Calculations on orthorhombic W2S3Te (Pmc21) with PBE+D3(BJ) yield a volume of 19.2 Å³/atom. Calculations on hexagonal Ta4TiN5 (P-6m2) with PBEsol yield a volume of 10.4 Å³/atom. Calculations on InGa2N2Sb (Imm2) with PET-OMat-S (machine-learned potential) yield a volume of 17.8 Å³/atom. With WC, we obtain for tetragonal GaAlP2 (P-4m2) (+3% uniaxial deformation along [100]) a volume of 20.6 Å³/atom. Calculations on monoclinic Cd2WMoO8 (P2) (+1.2% uniaxial deformation along [001]) with PBE+rVV10L yield a volume of 12.9 Å³/atom. Experimentally, BaTiO3 (R3m) has a volume of 12.83 Å³/atom (diffraction). With LDA, we obtain for rhombohedral BaTiO3 (R3m) a volume of 12.4 Å³/atom. Calculations on TlPbCl2Br (Pmma) (at 3 GPa) with PBEsol yield a volume of 30.9 Å³/atom. Calculations on monoclinic In2Al2NAs3 (Pm) with WC yield a volume of 21.5 Å³/atom. Calculations on monoclinic Si7C4Ge3 (Cm) (+3% uniaxial deformation along [001]) with PBE yield a volume of 14.6 Å³/atom. Experimentally, Pd (Fm-3m) has a volume of 14.75 Å³/atom (diffraction). With LDA, we obtain for hcp Pd (P63/mmc) a volume of 14.3 Å³/atom. As measured, unstrained MgTe (P63mc) has a volume of 33.00 Å³/atom (diffraction). Calculations on wurtzite MgTe (P63mc) (+1% uniaxial deformation along [1-100]) with r2SCAN+rVV10 yield a volume of 33.5 Å³/atom. Calculations on hexagonal W3MoS8 (P-6m2) (-0.5% uniaxial deformation along [1-100]) with PBE+D3(BJ) yield a volume of 17.3 Å³/atom.